DFT results

## ordered Hf0.5Zr0.5Mo2 [F-43m, #216]
r²SCAN results
formation energy: -0.15 eV per atom

## Zr5O2 [C2/c, #15]
r²SCAN results
mean ε2 of the transitions between bands from 800 to 2500 nm: 35.1
mean absorption of a small sphere in water from 700 to 1350 nm: 5.0 μm² per μm³
mean absorption of a small sphere in water from 400 to 700 nm: 13.8 μm² per μm³

## Nb2VC2 [C2/m]
r²SCAN results
formation energy: -0.61 eV per atom

## In4CdP4Se [R3m, #160], (11-23) surface plane
r2SCAN+rVV10 results
remark: may be polar
surface energy: 0.92 J/m²

## 4H polytype of PbI2
HSE06+D3 results
theoretical band gap: 2.82 eV
experiment: PbI2 (P63mc): band gap 2.54 eV (nanostructure, 6 nm, 4 K, band-edge exciton photoluminescence peak wavelength)

## HfScN [P3m1, #156]
r²SCAN results
largest atomic moment: 0.11 μB
magnetisation: 0.08 T
size of the spin polarisation at Fermi level: 55 %
lead of parallel spins over the best other order: 31 meV per magnetic atom

## NbTmSr2O6 [Imm2, #44], gap: G0W0, wavelength: 193, thickness: 500
r2SCAN with independent particles and G0W0's gap, where absorption reaches 1 per μm results
remark: 0.34 eV above the gap
photon energy at which absorption reaches 1 per μm: 5.48 eV

## SnZnCuAgTe4 [I-4, #82], (103) surface plane
r2SCAN+rVV10 results
surface energy: 0.51 J/m²

## GaV5C2 [Immm, #71], (010) surface plane
r2SCAN+rVV10 results
surface energy: 3.07 J/m²

## InMg2AgTe4 [I-42m, #121]
r2SCAN+rVV10 results
volume: 33.4 Å³ per atom

## scheelite-type CaMoO4 [I41/a], start: r²SCAN
G0W0 from r2SCAN results
least direct gap by G0W0 from r2SCAN: 5.71 eV
excess of the least direct gap over the band gap by G0W0 from r2SCAN: 0.00 eV
experiment: band gap 4.76 eV (single crystal, optical absorption edge)

## Au2TbSi2 [I4/mmm, #139]
r²SCAN results
shear modulus: 51 GPa
Young's modulus: 135 GPa

## ordered Mg0.5Hg0.5S [P-4m2, #115]
r²SCAN results
electronic permittivity by r2SCAN: 5.62

## ZnLuKTe3 [Cmcm, #63]
HSE06 results
theoretical band gap: 2.11 eV

## Bi7Cs3Se12 [Cm, #8]
perturbation theory (r2SCAN) results
electronic permittivity, as AMSET was given it: 10.0

## Y2SbSe [R-3m, #166]
r²SCAN results
density: 5.85 g/cm³
energy above competing phases: 7 meV/atom
cohesive energy: 5.04 eV/atom
states at Fermi level: 0.37 per eV per atom

## InFe2Sc6 [Immm, #71]
r²SCAN results
bulk modulus: 67 GPa

## NiCoMg [Imma, #74], (010) surface plane
r²SCAN results
surface energy: 1.86 J/m²

## InSe2 [C2/m, #12]
r2SCAN+rVV10 results
formation energy: -0.51 eV per atom

## ordered SnSe0.5S0.5 [Pmc21, #26], temperature: 600, bands: hse06, carriers: electrons, doping: 19
strained cells' stresses (r2SCAN+rVV10) results
longitudinal modulus, as AMSET was given it: 59 GPa

## GaMg2CuSe4 [I-42m, #121]
r²SCAN results
lattice thermal conductivity in its best direction at 300 K by the Boltzmann equation in r2SCAN: 5.91 W/(m K)

## defect chalcopyrite Ga2CoS4
r²SCAN results
free path beyond which half of the heat is carried at 300 K by the Boltzmann equation in r2SCAN: 156.4 nm
share of the heat-carrying phonons' scattering that is by four-phonon collisions at 300 K by the Boltzmann equation in r2SCAN: 6.0 %

## Al10Fe2Y [Cmcm, #63]
r²SCAN results
formation energy: -0.30 eV per atom

## NbSr5N5 [Pbcm, #57]
r²SCAN results
lattice thermal conductivity along a at 300 K by the Boltzmann equation in r2SCAN: 2.32 W/(m K)
lattice thermal conductivity along b at 300 K by the Boltzmann equation in r2SCAN: 2.46 W/(m K)
lattice thermal conductivity along c at 300 K by the Boltzmann equation in r2SCAN: 2.99 W/(m K)
free path beyond which half of the heat is carried at 300 K by the Boltzmann equation in r2SCAN: 29.0 nm
mean lattice thermal conductivity with one isotope of each element at 300 K by the Boltzmann equation in r2SCAN: 2.61 W/(m K)
share of the heat-carrying phonons' scattering that is by four-phonon collisions at 300 K by the Boltzmann equation in r2SCAN: 5.8 %